DFT results

formula	space group	case	expt.	theory	remark	result
aluminum nitride	-	-	a = 3.11, c = 4.97 Å (wurtzite), density 3.26 g/cm³ (2H)	DFT-PBEsol	-	lattice parameter a 3.115 Å; c-axis length 4.989 Å; mass per unit volume 3.248 g/cm^3; mean NN distance 1.893 Å; shortest N nearest-neighbour distance 1.893 Å; d_max from N to its first coordination shell 1.905 Å
rock-salt hafnium nitride	#225	ε_biax = -3.6% in the (110) plane, all other strains zero	-	DFT-PBEsol	-	mean NN distance 2.170 Å; shortest Hf nearest-neighbour distance 2.170 Å; d_max from Hf to its first coordination shell 2.211 Å
löllingite (iron diarsenide)	-	-	-	DFT-PBEsol	doubtful: the gap is so narrow that the bands may be inverted	hole effective mass mh* harmonically averaged over directions 0.614 m0
indium phosphide	-	-	a = 5.869 Å (sphalerite, 291.15 K), density 4787 kg/m³ (cubic -43m)	DFT-PBEsol	-	lattice parameter a 5.874 Å; mass per unit volume 4.779 g/cm^3; mean NN distance 2.543 Å; shortest In nearest-neighbour distance 2.543 Å; d_max from In to its first coordination shell 2.543 Å
CaF2-type nickel disilicide	-	[001]–[110] shear strain: +3%	-	DFT (LDA)	-	computed band gap 0.0 eV
tetragonal ordered Mg0.5Zn0.5O	#123	+2.4% equibiaxial strain in (001)	-	MS2	-	average electron effective mass 0.22 m0
zircon-type yttrium arsenate	-	-	-	DFT-PBEsol	-	computed direct gap Eg,dir 3.792 eV
zinc-blende ZnS	F-43m	-	hole mass 0.59 m_e (zincblende, 300 K)	DFT (r2SCAN)	-	hole effective mass mh* harmonically averaged over directions 0.399 m0
hexagonal ordered Ta0.5Nb0.5C	#187	-	-	DFT (r2SCAN)	-	lowest Γ-point phonon frequency excluding acoustic modes (imaginary reported as negative) 98.33 cm^-1
half-Heusler LiInGe	F-43m	-	a = 6.304 Å (MgAgAs type)	DFT-PBEsol	-	mass per unit volume 5.190 g/cm^3; mean NN distance 2.723 Å; lattice parameter a 6.289 Å; In-site bond length averaged over the 4 nearest neighbours 2.723 Å
CsCl-type AuLu	-	-	volume 21.35 Å³/atom (diffraction)	PET-OMAD-S (machine-learned potential)	-	volume per atom 21 Å3/atom
cubic strontium selenide	#225	lattice parameters set to BaSe values	-	rSCAN	-	average electron effective mass 0.23 m0
β-cobalt aluminide	-	5 GPa	-	PET-OMat-S (machine-learned potential)	-	volume per atom 11 Å3/atom
rhombohedral TaMoC2	#160	-	-	PET-MAD-S 1.6 (machine-learned potential)	-	formation energy 0.1 eV atom⁻¹
cubic In2AgNi	#225	-	-	DFT-PBEsol	doubtful	mass per unit volume 9.594 g/cm^3
NaCl-type lanthanum monosulfide	-	+2% equibiaxial strain in (001)	-	DFT (r2SCAN)	-	mean density of states in a window of roughly ±0.2 eV centred on EF 0.589 states/eV per atom; mean magnitude of the group velocity on the Fermi surface 6.828 10⁵ m/s; intraband plasma frequency ωp (isotropic average) 5.637 eV; ħω_p,ab 5.545 eV; c-axis Drude plasma frequency 5.817 eV; orientation-averaged ρλ product 11.69 10⁻¹⁶ Ω m²